Calculated properties

* ordered Hf0.75Zr0.25O2 [P-4m2, tetragonal], +1% isotropic strain within the (110) plane: PBE a-axis lattice constant 3.608 Å, unit cell dimension c 10.59 Å, crystal density 9.093 g cm⁻³, average nearest-neighbor distance ⟨dNN⟩ 2.067 Å, shortest bond length from Zr to its first coordination sphere 2.074 Å, maximum first-shell bond length around zirconium 2.074 Å
* ordered In0.125Ga0.875P [P3m1, trigonal], +2% isotropic strain within the (0001) plane: LDA a-axis lattice constant 3.914 Å, unit cell dimension c 25.19 Å, crystal density 4.226 g cm⁻³, average nearest-neighbor distance ⟨dNN⟩ 2.358 Å, shortest bond length from P to its first coordination sphere 2.335 Å, maximum first-shell bond length around phosphorus 2.522 Å
* CuZnF3 [Cmcm, orthorhombic], pressurized to 16 GPa: PBE a-axis lattice constant 3.049 Å, b 9.102 Å, unit cell dimension c 7.251 Å, crystal density 6.136 g cm⁻³, average nearest-neighbor distance ⟨dNN⟩ 2.044 Å
* Ta2Nb4AsP5 [Cm, monoclinic], uniaxially strained by +0.5% along [001]: PBE a-axis lattice constant 11.94 Å, b 3.346 Å, unit cell dimension c 10.18 Å, crystal density 8.205 g cm⁻³, average nearest-neighbor distance ⟨dNN⟩ 2.546 Å, shortest bond length from P to its first coordination sphere 2.533 Å
* ordered InTe0.5Se0.5 [Cm, monoclinic], ordered Cm structure with 48% unlike-atom pairs: PBE+D3(BJ) a-axis lattice constant 21.68 Å, b 4.185 Å, unit cell dimension c 8.871 Å, crystal density 5.593 g cm⁻³, average nearest-neighbor distance ⟨dNN⟩ 2.729 Å, interaxial angle β in the conventional cell 105.1 degrees
* Cu3Ni3In2Sb2 [Pmm2, orthorhombic]: PBEsol a-axis lattice constant 4.180 Å, b 5.216 Å, unit cell dimension c 7.309 Å, crystal density 8.751 g cm⁻³, average nearest-neighbor distance ⟨dNN⟩ 2.492 Å, shortest bond length from In to its first coordination sphere 2.615 Å
* ScGaIn2O6 [R3, rhombohedral]: PBEsol a-axis lattice constant 5.335 Å, unit cell dimension c 14.23 Å, crystal density 6.254 g cm⁻³, average nearest-neighbor distance ⟨dNN⟩ 2.032 Å, shortest bond length from Ga to its first coordination sphere 1.966 Å, maximum first-shell bond length around gallium 2.089 Å
* InI [Cmcm, orthorhombic]: r2SCAN a-axis lattice constant 4.881 Å, b 12.89 Å, unit cell dimension c 4.818 Å, crystal density 5.298 g cm⁻³, average nearest-neighbor distance ⟨dNN⟩ 3.222 Å [observed: a = 4.75, b = 12.76, c = 4.91 Å (diffraction, on the paper's own axes), density 5.31 g/cm³ (orthorhombic, 298 K)]
* ordered Ge2.5Si0.5N4 [Pm, monoclinic], -2% isotropic strain within the (100) plane: PBEsol a-axis lattice constant 8.035 Å, b 2.993 Å, unit cell dimension c 7.828 Å, crystal density 5.074 g cm⁻³, average nearest-neighbor distance ⟨dNN⟩ 1.792 Å, shortest bond length from N to its first coordination sphere 1.730 Å
* ordered Al0.5Ga0.5F3 [R-3, rhombohedral]: PBE a-axis lattice constant 5.067 Å, unit cell dimension c 12.95 Å, crystal density 3.645 g cm⁻³, average nearest-neighbor distance ⟨dNN⟩ 1.839 Å, shortest bond length from Al to its first coordination sphere 1.828 Å, maximum first-shell bond length around aluminum 1.828 Å
* ZrTaNb4N6 [C2/m, monoclinic]: r2SCAN a-axis lattice constant 16.30 Å, b 3.132 Å, unit cell dimension c 5.434 Å, crystal density 9.173 g cm⁻³, average nearest-neighbor distance ⟨dNN⟩ 2.196 Å, interaxial angle β in the conventional cell 108.2 degrees
* wurtzite AlAs: PBEsol a-axis lattice constant 4.008 Å, unit cell dimension c 6.588 Å, crystal density 3.692 g cm⁻³, average nearest-neighbor distance ⟨dNN⟩ 2.457 Å, shortest bond length from As to its first coordination sphere 2.457 Å, maximum first-shell bond length around arsenic 2.467 Å [observed: AlAs (zincblende, F-43m): density 3.7 g/cm³ (298 K)]
* CoAg2Cu2 [R3m, rhombohedral], +0.5% isotropic strain within the (0001) plane: PBEsol a-axis lattice constant 2.698 Å, unit cell dimension c 32.20 Å, crystal density 9.860 g cm⁻³, average nearest-neighbor distance ⟨dNN⟩ 2.605 Å, shortest bond length from Cu to its first coordination sphere 2.473 Å, maximum first-shell bond length around copper 2.706 Å
* BN [P-6m2, hexagonal]: r2SCAN+rVV10 a-axis lattice constant 2.500 Å, crystal density 2.340 g cm⁻³, average nearest-neighbor distance ⟨dNN⟩ 1.444 Å [observed: a = 2.504, c = 6.674 Å (α-BN, graphite type); BN (hexagonal B12): density 2.25 g/cm³ (X-ray density)]
* ilmenite-type MgSnO3 [R-3]: PBEsol a-axis lattice constant 5.279 Å, unit cell dimension c 14.10 Å, crystal density 5.593 g cm⁻³, average nearest-neighbor distance ⟨dNN⟩ 2.045 Å, shortest bond length from O to its first coordination sphere 2.041 Å, maximum first-shell bond length around oxygen 2.189 Å [observed: a = 5.234 Å (rhombohedral)]
* WS2 [P6_3/mmc, hexagonal], -1.2% isotropic strain within the (0001) plane: PBE+D3(BJ) a-axis lattice constant 3.115 Å, unit cell dimension c 12.18 Å, crystal density 8.048 g cm⁻³, average nearest-neighbor distance ⟨dNN⟩ 2.400 Å, shortest bond length from S to its first coordination sphere 2.400 Å, maximum first-shell bond length around sulfur 2.400 Å [observed: unstrained WS2 (2H, P63/mmc): a = 3.154 Å; unstrained WS2 (P63/mmc): density 7.73 g/cm³]
* Co2Ni2SiGe [P-6m2, hexagonal], pressurized to 4 GPa: PBE a-axis lattice constant 3.940 Å, unit cell dimension c 4.952 Å, crystal density 8.381 g cm⁻³, average nearest-neighbor distance ⟨dNN⟩ 2.328 Å
* beta-SnSe [Cmcm], -2% uniaxial strain along [100]: rev-vdW-DF2 a-axis lattice constant 4.180 Å, b 11.77 Å, unit cell dimension c 4.322 Å, crystal density 6.176 g cm⁻³, average nearest-neighbor distance ⟨dNN⟩ 2.747 Å, shortest bond length from Se to its first coordination sphere 2.747 Å [observed: unstrained SnSe (orthorhombic distorted rock salt, Pnma): density 6.18 g/cm³ (300 K)]
* Sc2TaVO8 [I-4, tetragonal], +3% isotropic strain within the (001) plane: r2SCAN a-axis lattice constant 5.083 Å, unit cell dimension c 10.31 Å, crystal density 5.605 g cm⁻³, average nearest-neighbor distance ⟨dNN⟩ 1.881 Å, shortest bond length from O to its first coordination sphere 1.739 Å, maximum first-shell bond length around oxygen 2.219 Å
* GeS, ultrathin sheet: PBEsol a-axis lattice constant 3.742 Å, average nearest-neighbor distance ⟨dNN⟩ 2.374 Å, height difference Δz between the highest and lowest atoms 2.412 Å
* Hf2CS2 [I4/mmm, tetragonal]: r2SCAN+rVV10 a-axis lattice constant 4.333 Å, unit cell dimension c 10.86 Å, crystal density 7.056 g cm⁻³, average nearest-neighbor distance ⟨dNN⟩ 2.371 Å
* Ta2Nb2CN3 [P4/mmm, tetragonal], pressurized to 4 GPa: r2SCAN a-axis lattice constant 4.408 Å, unit cell dimension c 4.404 Å, crystal density 11.68 g cm⁻³, average nearest-neighbor distance ⟨dNN⟩ 2.202 Å, shortest bond length from Ta to its first coordination sphere 2.202 Å, maximum first-shell bond length around tantalum 2.204 Å
* W2NbCN2 [Pm, monoclinic]: r2SCAN a-axis lattice constant 5.112 Å, b 2.873 Å, unit cell dimension c 5.238 Å, crystal density 12.37 g cm⁻³, average nearest-neighbor distance ⟨dNN⟩ 2.047 Å
* BaSrHfSnO6 [Pmmm], -0.8% uniaxial strain along [010]: r2SCAN a-axis lattice constant 4.140 Å, b 5.765 Å, unit cell dimension c 5.840 Å, crystal density 7.364 g cm⁻³, average nearest-neighbor distance ⟨dNN⟩ 2.218 Å, shortest bond length from O to its first coordination sphere 2.043 Å
* Y2Co2Al2O9 [Pbam]: PBE+U a-axis lattice constant 7.298 Å, b 8.680 Å, unit cell dimension c 5.835 Å
* Bi2TeSe [P3m1], +1% biaxial strain in the (0001) plane: PBE+D3(BJ) a-axis lattice constant 4.367 Å, unit cell dimension c 22.89 Å, crystal density 8.227 g cm⁻³, average nearest-neighbor distance ⟨dNN⟩ 3.027 Å, shortest bond length from Se to its first coordination sphere 2.913 Å, maximum first-shell bond length around selenium 3.126 Å
* RbAgCrF6 [Imma]: PBE+U a-axis lattice constant 7.503 Å, b 7.591 Å, unit cell dimension c 10.54 Å
* GeSiO4 [C2], +0.75% biaxial strain in the (001) plane: PBE a-axis lattice constant 5.082 Å, b 9.062 Å, unit cell dimension c 8.520 Å, crystal density 2.789 g cm⁻³, average nearest-neighbor distance ⟨dNN⟩ 1.658 Å, shortest bond length from O to its first coordination sphere 1.617 Å
* Fe3Co3Si2 [R3m]: LDA a-axis lattice constant 3.880 Å, unit cell dimension c 19.02 Å, crystal density 8.047 g cm⁻³, average nearest-neighbor distance ⟨dNN⟩ 2.366 Å, shortest bond length from Co to its first coordination sphere 2.361 Å, maximum first-shell bond length around cobalt 2.394 Å
* ordered TaAs0.5P0.5 [Imm2, orthorhombic], -0.5% isotropic strain within the (001) plane: PBE a-axis lattice constant 3.363 Å, b 3.403 Å, unit cell dimension c 11.65 Å, crystal density 11.65 g cm⁻³, average nearest-neighbor distance ⟨dNN⟩ 2.555 Å, shortest bond length from P to its first coordination sphere 2.528 Å
* ordered In0.5Ga0.5Se [I222, orthorhombic]: r2SCAN a-axis lattice constant 6.559 Å, b 7.941 Å, unit cell dimension c 8.023 Å, crystal density 5.444 g cm⁻³, average nearest-neighbor distance ⟨dNN⟩ 2.670 Å
* Cd3S2Se [P31m]: PBEsol a-axis lattice constant 7.253 Å, unit cell dimension c 6.825 Å, crystal density 5.131 g cm⁻³, average nearest-neighbor distance ⟨dNN⟩ 2.541 Å